First-principles data

Ca3LaAu2 (space group Pmc2_1, #26) / r²SCAN / mean atomic volume: 30.2 A^3/atom
La2PdSi2 (space group C2/m, #12) / r²SCAN / mean atomic volume: 23.9 A^3/atom
K2NaNiF6 (space group I4/mmm) / r2SCAN+U / mean atomic volume: 13.6 A^3/atom
K2TiMo3O12 (space group R-3m, #166) / r²SCAN / mean atomic volume: 14.8 A^3/atom
La2YRh4Sb3 (space group P-4m2, #115) / r²SCAN / mean atomic volume: 22.4 A^3/atom
CeAg2SnBr8 (space group P2/m, #10) / r2SCAN+rVV10 / mean atomic volume: 31.1 A^3/atom
Na2MnCl4 (space group Cmmm) / r2SCAN+U+rVV10 / mean atomic volume: 23.6 A^3/atom [expt.: Na2MnCl4 (Pbam): volume 22.66 Å³/atom (diffraction)]
TaIr2Pd (space group P4/mmm) / r²SCAN / mean atomic volume: 14.9 A^3/atom
Ra3CaU2O9 (space group P-3m1) / r2SCAN+U / mean atomic volume: 17.3 A^3/atom
C8H4N4S2 (space group P2_1/c, #14) / r2SCAN+rVV10 / mean atomic volume: 11.6 A^3/atom [expt.: volume 12.11 Å³/atom (163 K, diffraction)]
NaAg2OsBr8 (space group P2/m) / r2SCAN+rVV10 / mean atomic volume: 27.2 A^3/atom
Zr3Ni3Ga8 (space group C2/m, #12) / r²SCAN / mean atomic volume: 15.5 A^3/atom
Ca2PdGe3 (space group Fmmm, #69) / r²SCAN / mean atomic volume: 22.0 A^3/atom [expt.: Ca2PdGe3 (P6/mmm): volume 21.82 Å³/atom (diffraction)]
Sc2HfPt2 (space group P4/mbm, #127) / r²SCAN / mean atomic volume: 19.5 A^3/atom
Sc2Hf4Sn3N3 (space group C2/c) / r²SCAN / mean atomic volume: 16.7 A^3/atom
Mn7Pd9 (space group I4/mmm, #139) / r²SCAN / mean atomic volume: 14.8 A^3/atom
Cu2PtGa (space group P4/mmm) / r²SCAN / mean atomic volume: 13.1 A^3/atom
Ca2NiIr4P3 (space group P-4m2, #115) / r²SCAN / mean atomic volume: 15.9 A^3/atom
CsPbPuCl6 (space group P1, #1) / r2SCAN+rVV10 / mean atomic volume: 30.9 A^3/atom
HfTaNb (space group I4mm, #107) / r²SCAN / mean atomic volume: 19.4 A^3/atom
RbIn2PuI6 (space group R3) / r2SCAN+U / mean atomic volume: 49.3 A^3/atom
Li2AgGeF8 (space group Cmmm, #65) / r²SCAN / mean atomic volume: 11.4 A^3/atom
TiVP2 (space group P-3m1, #164) / r²SCAN / mean atomic volume: 15.1 A^3/atom
LiTlSr2Br6 (space group R3, #146) / r2SCAN+rVV10 / mean atomic volume: 34.1 A^3/atom